First-principles data

| Crystal | Symmetry | System | Method | Remark | Result | measured |
|---|---|---|---|---|---|---|
| MgHg3S2Te2 | R3m | +2% biaxial strain in the (0001) plane, other dimensions held | MACE-MPA-0 (machine-learned potential) | without LO-TO splitting | top zone-centre optical mode 254 cm⁻¹ | - |
| La2CaAl | P4/mmm | - | OFR2 | - | ΔHf -0.15 eV per atom | - |
| In5Al | C2/m | - | HSE12s | doubtful: it relaxed to a cell whose proportions differ from the given one's by over 8% | mean atomic volume 25.1 Å³ per atom | - |
| BaMgO2 | Pmma | - | PET-OMat-S (machine-learned potential) | - | mean atomic volume 20.2 Å³ per atom | - |
| Ag2AlBS4 | I-4 | - | PBEsol | - | static dielectric constant ε0 9.1 | - |
| Sc3WO | Pm-3m | - | LDA | - | frequency of the lowest Γ-point optical mode (negative values denote imaginary frequencies) 119.7 cm⁻¹ | - |
| NbRuIrCu | Pmmm | - | PBEsol | - | DOS within ~0.2 eV of EF 0.878 states/eV per atom; mean Fermi velocity ⟨vF⟩ 2.885 10⁵ m/s; shear modulus (VRH average) 116.8 GPa; Hill-averaged Young's modulus 306.5 GPa; direction-averaged Drude plasma frequency 4.722 eV; ρ × λ (directional average) 8.911 10⁻¹⁶ Ω m² | - |
| KGaSiSeS3 | P1 | - | AM05 | - | me* 0.59 m_0 | - |
| ordered Zr0.75Ti0.25AuAl | C2/m | - | PBEsol+SOC | - | DOS within ~0.4 eV of EF 0.738 states/eV per atom; maximum local spin moment 0.411 μB; largest magnitude of the atomic orbital moment μL 0.011 μB | - |
| RbNaLiP | R3m | - | PBEsol | - | ΔHf -0.36 eV per atom | - |
| Ca2Pd3Cu | R-3m | - | HSE06 | - | calculated band-gap energy 0.00 eV | - |
| Li2HgSiS3Se | Cm | - | r2SCAN+D3(BJ)-ATM | doubtful | direction-averaged hole mass mh (harmonic mean) 1.410 m_0 | - |
| ScTlGeF6 | P312 | - | PBEsol | doubtful | me* 2.21 m_0 | - |
| HfPd6Zn | P4/mmm | - | PBEsol | without LO-TO splitting | top zone-centre optical mode 216 cm⁻¹ | - |
| ilmenite-type ZnSnO3 | R-3 | +3% biaxial strain in the (0001) plane | PBEsol | without LO-TO splitting | top zone-centre optical mode 574 cm⁻¹ | - |
| BaSrSeSO8 | P3m1 | +1% equibiaxial strain in (10-10) | PBEsol | - | strain energy per atom 0.357 meV atom⁻¹; average in-plane normal stress (+ tensile, − compressive) 0.707 GPa | - |
| B8 BeSe | - | - | SevenNet-l3i5+D3(BJ) (machine-learned potential) | - | mean atomic volume 14.2 Å³ per atom | - |
| AlNbO4 | Pnc2 | +0.8% uniaxial strain along [100] | HSE06 | - | lattice parameter a 4.847 Å; length of lattice vector b 4.572 Å; c-axis lattice parameter 5.449 Å; density 5.058 g/cc; mean nearest-neighbour (NN) spacing 1.888 Å; minimum first-shell coordination distance d_min of Al 1.850 Å | - |
| HIrSSe | R3m | - | vdW-DF2 | - | me* 0.47 m_0 | - |
| ordered Hf0.5Ti0.5Te3 | Pm | - | r2SCAN+D3(BJ) | - | DOS within ~0.2 eV of EF 0.273 states/eV per atom | - |
| K2NaAu3C6 | C2/m | - | CAM-B3LYP | doubtful: it includes the strain energy of another functional's geometry | NaAuC2–KAuC2 mixing energy (P4/mmm endmembers as reference) 12.88 meV atom⁻¹ | - |
| BaGe2 | P-3m1 | lattice fixed to that of BaSi2 | LDA | without LO-TO splitting | top zone-centre optical mode 258 cm⁻¹ | - |
| ordered Ge0.125Si0.875 | Cm | ε_biax = -2.4% in the (001) plane, all other strains zero | PBEsol | without LO-TO splitting | top zone-centre optical mode 529 cm⁻¹ | - |
| Zn4InGaO7 | P6_3/mmc | +2% axial strain in the [1-100] direction | r2SCAN | - | mean atomic volume 11.8 Å³ per atom | - |
| Sc4Bi2AsTe | Cmmm | - | r2SCAN | - | DOS within ~0.2 eV of EF 0.380 states/eV per atom | - |
| Cd6SeTe5 | P-4m2 | - | PET-OMat-S (machine-learned potential) | without LO-TO splitting | top zone-centre optical mode 162 cm⁻¹ | - |
| In3BP3Sb | Amm2 | - | r2SCAN+D3(BJ) | - | ΔHf -0.12 eV per atom | - |
| ZrNbWAl9 | Fmm2 | - | PBEsol | - | frequency of the lowest Γ-point optical mode (negative values denote imaginary frequencies) 111.6 cm⁻¹ | - |
| AlSbSe3 | C2/m | - | r2SCAN+D3(BJ) | - | calculated band-gap energy 1.28 eV | - |
| K2CN2 | C2/m | - | SCAN+rVV10 | - | ΔHf -0.67 eV per atom | - |
| rutile PbO2 | - | - | SOGGA | without LO-TO splitting | top zone-centre optical mode 620 cm⁻¹ | highest zone-centre phonon 653 cm⁻¹ (Raman) |
| chalcopyrite MgSiP2 | - | - | WC | - | mean atomic volume 20.7 Å³ per atom | volume 20.65 Å³/atom (diffraction) |